DFT results

[r2SCAN meta-GGA] W4SeTe7 [Pm]: calculated smallest direct gap = 0.947 eV
[DFT (PBEsol)] strontium metaniobate [No. 60], on the lattice of CaNb2O6: calculated smallest direct gap = 3.700 eV; vs experimental value: unstrained SrNb2O6 (P21/c): band gap = 4.18 eV (powder, UV-vis diffuse reflectance absorption edge)
[HSE06 hybrid DFT] titanium diselenide [No. 60]: calculated smallest direct gap = 0.662 eV; vs experimental value: TiSe2 (P-3c1): band gap = 0.15 eV (film, 1 layer, 10 K, ARPES)
[r2SCAN meta-GGA] Al5Ga3N8 [No. 21], -0.75% uniaxial strain along [100]: calculated smallest direct gap = 2.920 eV
[r²SCAN+D3(BJ)] tribromofluoromethane [No. 62], at 4.5 GPa: calculated smallest direct gap = 3.572 eV
[HSE06 hybrid DFT] BaCu2SiSe4 [I222], +1.6% uniaxial strain along [100], other dimensions held: calculated smallest direct gap = 1.777 eV, energy relative to the unstrained cell = 1.343 meV/atom, uniaxial stress, positive in tension = 1.454 GPa; vs experimental value: unstrained BaCu2SiSe4 (P3221): band gap = 2.62 eV (powder)
[DFT-LDA] cesium cyanide [No. 59]: calculated smallest direct gap = 4.848 eV
[GW (G0W0 from HSE06)] CuPN2 [I-42d], +1.6% biaxial strain in the (100) plane: calculated smallest direct gap = 3.713 eV
[HSE06 hybrid DFT] Li3AuCl4 [No. 160]: calculated smallest direct gap = 3.020 eV
[optB88-vdW] Ba3In2O6 [No. 139], -1.5% uniaxial strain along [100]: calculated smallest direct gap = 1.428 eV
[DD-r²SCANH] InAl2As2Sb [No. 8]: calculated smallest direct gap = 1.686 eV
[vdW-DF2] carbon diselenide [No. 205], at 1.5 GPa: calculated smallest direct gap = 2.193 eV
[DFT (PBEsol)] Ca2PtO4 [Cmmm], at 3 GPa: calculated smallest direct gap = 1.605 eV
[TPSS] Ca3Sc3Sn2TaO14 [P321]: calculated smallest direct gap = 3.225 eV
[HSE06 hybrid DFT] Ca3La3As2PS3 [Cm]: calculated smallest direct gap = 1.701 eV, hole mass (harmonic mean over directions) = 0.601 m_e
[SCAN] Al2Hf2O7 [C2/m]: calculated smallest direct gap = 4.130 eV